[PBE+D3] As₂CdSi (R3m, #160): density of states within about 0.4 eV of the Fermi energy = 0.296 states/eV per atom
[PBE] tetragonal GeS2 (I-42d): computed min. direct gap = 2.646 eV
[PET-OMat-S (machine-learned potential)] diamond (C): bulk elastic modulus = 424 GPa [experimental value: bulk modulus 442 GPa (diamond, isothermal)]
[SevenNet-0 (machine-learned potential)] Co-Al compound Co₃Al₈ (C2/m, #12) (remark: without LO-TO splitting): highest Γ-point phonon frequency = 360 cm-1
[PBE] stishovite (O₂Si), (001) slab, 8.1 Å thin film: surface energy σ = 2.47 J m⁻² [experimental value: O2Si (amorphous): mean surface energy 0.27 J/m² (surface enthalpy)]
[HSE06@PBE] bismuth telluride Bi₂Te₃ (R-3m, #166): computed bandgap = 0.51 eV [experimental value: band gap 0.13 eV (tetradymite-type, 300 K)]
[PBE] orthorhombic LiO₂ (001) surface, 6.6 Å thin film: surface energy σ = 0.36 J m⁻²
[HSE06@PBE] HfZrO4 (P-4m2), neutral Zr vacancy, 24-atom cell: computed largest E_g near the Fermi energy = 3.229 eV, computed ε(lowest unoccupied) − ε(highest occupied) = 1.589 eV, total magnetic moment per cell = 4 Bohr magnetons, highest spin magnetic moment among all atomic sites = 0.408 Bohr magnetons
[PBEsol] B20 GeRh, tin atom occupying a germanium lattice site, 1 in every 16 substituted: substitution energy = 0.32 eV
[PBEsol] FeB-type PtY (010) surface (Pnma, #62), 6.7 Å thin film: density of states within about 0.2 eV of the Fermi energy = 0.562 states/eV per atom
[PBE] NaLiTa2O6 (R3), W substituting for Ta (site 2 of 2), 1 in 8: computed largest E_g near the Fermi energy = 2.527 eV, computed ε(lowest unoccupied) − ε(highest occupied) = 0.000 eV
[HSE06] aluminum nitride AlN (F-43m, #216): computed bandgap = 4.55 eV [experimental value: band gap 5.4 eV (zincblende, indirect)]
[PBEsol] rock-salt ScP (Fm-3m), Zr substituting for Sc, 1 in 16: substitution energy = -0.12 eV
[r2SCAN] scandium indium nitride ScInN₂ (C2/m, #12), (010) slab, 4.8 Å thin film: work function φ = 4.13 eV
[r2SCAN] MoS₂Se₂Ta (R3m, #160): density of states within about 0.4 eV of the Fermi energy = 0.332 states/eV per atom
[HSE06] HfSi5C6 (Pm), B substituting for C (site 2 of 6), 1 in 12: computed largest E_g near the Fermi energy = 1.239 eV, computed ε(lowest unoccupied) − ε(highest occupied) = 0.000 eV
[LDA] tantalum niobium nitride Ta₂NbN₃ (P-62c, #190), (10-10) slab, 9.1 Å thin film: density of states within about 0.2 eV of the Fermi energy = 0.492 states/eV per atom
[LDA] TiSeTe (P3m1): density of states within about 0.2 eV of the Fermi energy = 0.431 states/eV per atom, ⟨v_F⟩ = 3.821 10⁵ m/s
[r2SCAN] Zr-W compound ZrW₆ (Fmmm, #69): average volume per atom = 16.6 Å3/atom
[PBEsol] In3P2As (Pm): mean separation ⟨d⟩ between arsenic and its 4 closest neighbors = 2.618 Å
[r2SCAN] Cu₂LiNaSe₄Ti (P-42m, #111): electron effective mass m* = 1.36 m_e
[HSE06@PBE] aluminum gallium oxide AlGaO₃ (P-1, #2), indium atom occupying an aluminum lattice site, 1 in every 6 substituted: computed largest E_g near the Fermi energy = 4.596 eV, computed ε(lowest unoccupied) − ε(highest occupied) = 4.596 eV [experimental value: AlGaO3 (alloy, R-3c): band gap 6.45 eV (film, XPS energy-loss onset)]
[LDA] Pb₂SSe₂Sn₂Te (Pmmm, #47): E_form = -0.41 eV atom⁻¹
[MACE-MPA-0 (machine-learned potential)] Ge₃O₈Si (C2, #5): average volume per atom = 15.9 Å3/atom
[WC] Cu-Bi compound Cu₃Bi₂ (P-3m1, #164), atomically thin sheet, 3L: computed bandgap = 0.00 eV
[r2SCAN] In2Al4NAs5 (P3m1), neutral As vacancy (site 2 of 5), 36-atom cell (remark: doubtful): total magnetic moment per cell = 0.126 Bohr magnetons, highest spin magnetic moment among all atomic sites = 0.013 Bohr magnetons
[LDA] 2H-S₂Sn, atomically thin sheet, 2L: electron affinity (EA) = 5.41 eV [experimental value: S2Sn (P-3m1): electron affinity 4.16 eV (single crystal, 300 K, slight surface contamination, possible band bending, XPS and IPES)]
[MS2] lithium nickel tungsten oxide Li₂NiW₂O₈ (P-1, #2), neutral oxygen-site vacancy (next to 2 Li, 1 Ni and 1 W), 26-site supercell: total magnetic moment per cell = 4 Bohr magnetons, highest spin magnetic moment among all atomic sites = 1.663 Bohr magnetons
[HSEsol] cadmium zinc telluride CdZnTe₂ (P3m1, #156): computed bandgap = 1.38 eV
[PBE] C₄Si₃Sn (Cm, #8): computed bandgap = 0.00 eV
[PBE] 2H-MoSe₂, tantalum atom occupying a molybdenum lattice site, (0001)-oriented, in-plane biaxial strain of +3.6%, 1 of 8 sites doped (remark: doubtful): total magnetic moment per cell = 0.120 Bohr magnetons, highest spin magnetic moment among all atomic sites = 0.020 Bohr magnetons
[vdW-DF-C09] CrB-type BNb (001) surface (Cmcm, #63), 6.3 Å thin film: density of states within about 0.2 eV of the Fermi energy = 0.338 states/eV per atom